crystal & symmetry & system & theory & remark & result \\
\hline
NaZnAs & #216 & - & r²SCAN+rVV10 & - & mass per unit volume 4.50 g/cm^3; ΔE vs. competing phases 149 meV atom⁻¹; cohesive energy per atom 2.34 eV/atom \\
SrGa2Se4 & #66 & (011) slab & r²SCAN+rVV10 & - & ionisation potential from a semi-local functional 6.22 eV; depth of the conduction band minimum below the vacuum level in semilocal DFT 4.06 eV \\
LiBiO3 & #12 & - & r²SCAN+rVV10 & - & ΔH_f -1.36 eV/atom \\
Si(001) + 1 C + 2 F + 1 H − 1 Si (structure 401387) & - & - & our DFT code (PBEsol) & - & energy relative to the starting structure -7.15 eV \\
Sc2HfTe5 & #12 & - & r²SCAN+rVV10 & - & mass per unit volume 6.12 g/cm^3; ΔE vs. competing phases 43 meV atom⁻¹; cohesive energy per atom 4.68 eV/atom \\
AlN: AlN with 3 N, 1 Sc and 1 Si added, and 2 Al removed, in charge state +1, structure 2be4e2 & - & - & DFT-r2SCAN & - & energy relative to the starting structure 0.06 eV \\
Pr2Ni2I & P63/mmc & - & DFT-r2SCAN & 4f moments left out; the magnetic order is undecided & largest local moment 0.07 μB; magnetic polarization J 0.01 T; absolute DOS spin polarization at E_F 14 %; energy of the lowest non-ferromagnetic order relative to the ferromagnetic state 0.0 meV per magnetic atom \\
Tm6Cu16Al7 & #225 & - & DFT-r2SCAN & - & mass per unit volume 8.25 g/cm^3; ΔE vs. competing phases -15 meV atom⁻¹; DOS at E_F 0.45 per eV per atom \\
Na3ErF6 & #146 & - & DFT-r2SCAN & - & mass per unit volume 4.12 g/cm^3; ΔE vs. competing phases 48 meV atom⁻¹ \\
MgZnO2 & P4/mmm & - & an optimally tuned hybrid (PBE-based) & - & tuned short-range exact-exchange admixture 30.6 %; spread of the Wannier function used for tuning 0.88 Å² \\
HgZn2F6 & Pnma & - & r²SCAN+rVV10 & - & m_e* 0.46 mₑ \\
AcAlN2 & #152 & - & r²SCAN+rVV10 & - & magnetic moment 0.00 μ_B/atom \\
Rb2Ti2As2H & #139 & - & r²SCAN+rVV10 & - & ΔH_f -0.71 eV/atom \\
B4O5S & P21/m & - & r²SCAN+rVV10 & - & computed smallest direct gap 4.56 eV \\
BiInF8 & #180 & - & r²SCAN+rVV10 & - & m*_DOS,e 0.84 mₑ; effective electron mass m_n* in the direction of lowest mass 0.66 mₑ; maximum directional electron effective mass 0.99 mₑ; interband spacing to the next-higher band at the electron band edge 0.86 eV; valence-band DOS effective mass 16.83 mₑ; lowest hole effective mass in any crystal direction 9.26 mₑ \\
AgSbF8 & #2 & - & r²SCAN+rVV10 & - & mass per unit volume 4.89 g/cm^3; ΔE vs. competing phases 14 meV atom⁻¹; cohesive energy per atom 3.23 eV/atom \\
Nb2TeSe2O13 & #5 & - & HSE06+D3 & - & computed bandgap energy 4.19 eV \\
half-Heusler LaPtBi & - & - & r²SCAN+rVV10 & - & ΔH_f -1.15 eV/atom \\
Mg2Ni3Si & #166 & pH: 12 & a Pourbaix diagram (r²SCAN, with tabulated energies of ions and oxides) & - & ΔG_pbx (pH 12, −0.8 V) 0.75 eV/atom; fraction of non-O, non-H atoms dissolved or released as gas at pH 12 and −0.8 V 17 %; volume of O-bearing solid corrosion products normalized to the volume of material consumed (pH 12, −0.8 V) 0.00 \\
Ba5Ta2O10 & #5 & O(i) center & DFT-r2SCAN & - & E_bind (single O interstitial) 0.72 eV; change in cell volume induced by one extra oxygen atom 3.3 Å^3; change in the cell's net magnetic moment due to a single oxygen interstitial 0.00 μB \\
CsIr2Sb2 & #139 & - & r²SCAN+rVV10 & - & ΔH_f -0.37 eV/atom \\
AuZn (B2) under conditions of zinc richness 0.8 & - & - & Quantum ESPRESSO (PBE, unrelaxed) & - & γ_avg 0.748 J/m^2; fraction of the surface made up of the dominant crystal faces 99.9 %; average work function 4.74 eV \\
(Mg, Te) co-doped GaP–45% GaAs (10^18.8 cm⁻³ Mg, 10^18.2 cm⁻³ Te) annealed at 500 °C after growth at 1000 °C in 10^−2 bar of hydrogen at anion share 0.78 & - & - & HSE (33% exact exchange) defect energies in mass action & - & log10 p (cm^-3) 18.67; log10 dopant solubility [cm^-3] 19.01; supersaturation Δμ -0.114 eV \\
ThCr2Si2-type LuIr2Si2 & - & - & r²SCAN+rVV10 & - & ΔH_f -1.12 eV/atom \\